Simulation summary

Calculations on RuCu2Al (Fm-3m) with DFT-r2SCAN yield a density of states within about 0.2 eV of the Fermi energy of 0.592 states/eV per atom, a mean Fermi velocity ⟨v_F⟩ of 3.960 10⁵ m/s, a free-carrier plasma energy averaged over all directions of 4.896 eV and a ⟨ρλ⟩ (orientational average) of 9.773 10⁻¹⁶ Ω m².
With DFT-PBEsol, we obtain for Sc2TiB6 (R-3m) a ΔH_f of -0.95 eV per atom.
With DFT-PBEsol, we obtain for rock-salt SrSe (Fm-3m) a mass per unit volume of 4.624 g/cc, a mean nearest-neighbour distance of 3.104 Å, a length of lattice vector a of 6.209 Å and an average Se-site bond length (6 nearest neighbors) of 3.104 Å. Experiment gives it a density of 4.53 g/cm³ (rock-salt, calculated density) and a = 6.237 Å.
With DFT-PBE, we obtain for ordered Mg0.5Zn0.5Se (R3m) (remark: without LO-TO splitting) a maximum zone-center phonon frequency (no LO-TO splitting) of 284 cm-1.
With WC, we obtain for Ti2Pt2GeSi (P-4m2) a harmonic mean of the directional hole effective masses of 0.698 m0.
Calculations on wurtzite AlN (-0.5% biaxial strain in the (10-10) plane) with HSE06+D3(BJ) yield a calculated smallest valence-to-conduction band gap at the same k-point of 5.583 eV. Measurements on unstrained AlN (2H, P63mc) find a band gap of 6.2 eV (300 K).
Calculations on B1 ScS (+2% biaxial strain in the (111) plane) with DFT-PBEsol (remark: without LO-TO splitting) yield a maximum zone-center phonon frequency (no LO-TO splitting) of 314 cm-1.
With DFT-PBEsol, we obtain for HfNb3N4 (P-6m2) a mass per unit volume of 9.996 g/cc, a mean nearest-neighbour distance of 2.196 Å, a length of lattice vector a of 2.991 Å, a c-axis lattice parameter of 11.00 Å and an average Nb-site bond length (6 nearest neighbors) of 2.198 Å.
With DFT (LDA), we obtain for Zr2CN (P-3m1) a ΔH_f of -1.47 eV per atom.
With DFT (LDA), we obtain for β-cristobalite-type GeO2 (I-42d) (remark: doubtful) a harmonic mean of the directional hole effective masses of 2.761 m0.
Calculations on Nb2MoCN2 (P-6m2) with MACE-MPA-0 (machine-learned potential) (remark: without LO-TO splitting) yield a maximum zone-center phonon frequency (no LO-TO splitting) of 602 cm-1.
Calculations on L12 ScAl3 (Pm-3m) (at 2.5 GPa) with DFT-PBEsol yield a length of lattice vector a of 4.037 Å, a mass per unit volume of 3.178 g/cc, a mean nearest-neighbour distance of 2.854 Å, a shortest bond length from Sc to its first coordination sphere of 2.854 Å, a first-shell Sc bond distance (max.) of 2.854 Å and a change in cell volume of -2.565 %. In the lab, ScAl3 (Cu3Au type, Pm-3m) at ambient pressure shows a = 4.1 Å. In the lab, ScAl3 (Pm-3m) at ambient pressure shows a density of 3.032 g/cm³ (X-ray density).
With DFT-PBEsol, we obtain for AuInO2 (P63/mmc) a mean atomic volume of 14.7 Å^3/atom.
Calculations on alpha-Sn (Fd-3m) (at 2 GPa) with DFT-PBEsol yield a mean atomic volume of 33.5 Å^3/atom. In the lab, Sn (Fd-3m) at ambient pressure shows a volume of 34.19 Å³/atom (diffraction).
With DFT-PBEsol, we obtain for zinc-blende ZnO a stiffness matrix element C44 of 64.21 GPa, a Poisson's ratio (Hill) of 0.375, a longitudinal wave speed c_L in a polycrystal of 5.889 km s⁻¹, a transverse acoustic velocity v_T in polycrystalline form of 2.633 km s⁻¹ and a Debye temperature (elastic) of 388.0 K. Experimentally, ZnO (P63mc) has a transverse speed of sound of 2.73 km/s (303 K). Experimentally, ZnO (hexagonal, P63mc) has a Poisson's ratio of 0.358 (polycrystal, 293 K). Experimentally, ZnO (wurtzite, P63mc) has a Debye temperature of 416 K (calorimetric, low-temperature limit). Experimentally, ZnO (zincite, P63mc) has a longitudinal speed of sound of 6.4 km/s.
Calculations on GaCl3 (R-3c) with PET-OMAD-S (machine-learned potential) yield a mean atomic volume of 20.9 Å^3/atom. When GaCl3 (C2/m) is measured, the volume is 29.31 Å³/atom (diffraction).
With DFT-PBEsol, we obtain for La4PSe3 (Pm-3m) a mean atomic volume of 27.1 Å^3/atom.
Calculations on zinc-blende AlP with PET-OMat-S (machine-learned potential) yield a mean atomic volume of 20.9 Å^3/atom.
Calculations on LaLiSi3 (I4mm) with DFT-r2SCAN yield an out-of-plane (c-axis) ρλ product of 70.72 10⁻¹⁶ Ω m².
With DFT-PBEsol, we obtain for LiF (Fm-3m) (remark: without LO-TO splitting) a maximum zone-center phonon frequency (no LO-TO splitting) of 315 cm-1. Experiment gives it a highest zone-centre phonon of 305.2 cm⁻¹.
With DFT-PBE, we obtain for Cu3P (P63/mmc) a density of states within about 0.2 eV of the Fermi energy of 0.076 states/eV per atom.
With GW (G₀W₀@PBEsol), we obtain for ordered AlAs0.5Sb0.5 (P-4m2) (at 2 GPa) a calculated band gap of 1.25 eV.
With DFT-PBEsol, we obtain for B2NAs (P-4m2) (-3% uniaxial strain along [110]) a frequency of the lowest Γ-point optical mode (negative values denote imaginary frequencies) of 303.6 cm-1.
With DFT-PBEsol, we obtain for HfPdSi (F-43m) a bulk modulus of 160 GPa.